BaCuHfO$_4$ (I4mm) / PET-OMat-S (machine-learned potential) / mean atomic volume: 13.7 Å3/atom
La$_2$AlAs$_3$ (P$\bar{6}$m2), at 1.5 GPa / DFT (PBEsol) / mean atomic volume: 24.9 Å3/atom
Ge$_4$HfSnO$_8$ (P2/m) / DFT (PBEsol) / mean atomic volume: 14.3 Å3/atom
Sn$_3$Ge$_3$P$_5$N$_3$ (P$\bar{6}$) / MACE-MPA-0 (machine-learned potential) (remark: doubtful: it relaxed to a cell whose proportions differ from the given one's by over 8%) / mean atomic volume: 20.3 Å3/atom
In$_2$SeS (P$\bar{6}$m2) / PBE+D4 / mean atomic volume: 27.6 Å3/atom
W$_3$GeSi$_5$ (Fmm2), at 12 GPa / DFT (PBE) / mean atomic volume: 13.3 Å3/atom
ScB$_3$N$_4$ (Imm2), at 3 GPa / rVV10 / mean atomic volume: 9.4 Å3/atom
SnSiO$_4$ (Cmmm) / DFT (PBEsol) / mean atomic volume: 10.0 Å3/atom
AlN (P-6m2) / PET-MAD-S 1.6+D3(BJ) (machine-learned potential) / mean atomic volume: 8.5 Å3/atom; vs experiment: AlN (P63mc): volume = 10.43 Å³/atom (diffraction)
Ge$_2$SeTe (R$\bar{3}$m) / PET-OMAD-S (machine-learned potential) / mean atomic volume: 23.6 Å3/atom
Tl2Mn2O7 (Fd-3m) / PBE+U / mean atomic volume: 11.6 Å3/atom
bcc iron (Im$\bar{3}$m) / DFT (LDA) / mean atomic volume: 10.6 Å3/atom; vs experiment: volume = 11.77 Å³/atom (300 K, diffraction)
SnCO$_4$ (P4/nbm) / DFT (PBE) / mean atomic volume: 8.7 Å3/atom
SrAl$_2$SnO$_6$ (I$\bar{4}$2m) / DFT (PBEsol) / mean atomic volume: 10.3 Å3/atom
CuAl$_2$SiO$_6$ (P$\bar{3}$m1) / PBE+D3(BJ) / mean atomic volume: 10.2 Å3/atom
Sc6CoTe2 (P-62m), -1.5% uniaxial strain along [0001] / PET-MAD-S 1.6 (machine-learned potential) / mean atomic volume: 21.5 Å3/atom